Simulation summary

| Formula | Symmetry | Theory | Volume [Å3/atom] | experiment |
|---|---|---|---|---|
| MgZnSe2 | Cmmm | DFT-r2SCAN | 26 | - |
| YAP (YAlO<sub>3</sub>) | - | DFT-r2SCAN | 10 | YAlO3 (P63/mmc): volume = 12.34 Å³/atom (diffraction) |
| orthorhombic HgZn<sub>4</sub>STe<sub>4</sub> | F222 | optPBE-vdW | 29 | - |
| monoclinic La<sub>3</sub>IrPt | C2/m | DFT-PBEsol | 30 | - |
| NbMoAs2 | Pc | DFT-PBEsol | 16 | - |
| orthorhombic Nb<sub>6</sub>Mo<sub>5</sub>Pt | Immm | DFT-PBEsol | 16 | - |
| tetragonal CuGeP<sub>2</sub> | I-42d | DFT-PBEsol | 18 | - |
| triclinic Hg<sub>2</sub>ZnCd<sub>3</sub>S<sub>2</sub>Se<sub>4</sub> | P1 | SG4 | 26 | - |
| tetragonal Ni<sub>3</sub>CuAl<sub>2</sub> | P4/mmm | TM | 11 | - |
| orthorhombic Al<sub>3</sub>PAsSb | C222<sub>1</sub> | DFT-PBEsol | 24 | - |
| monoclinic Mg<sub>2</sub>CdTe<sub>3</sub> | Cc | PET-OMat-S (machine-learned potential) | 35 | - |
| Cs2PtIClBr2 | Pm | DFT-PBEsol | 41 | - |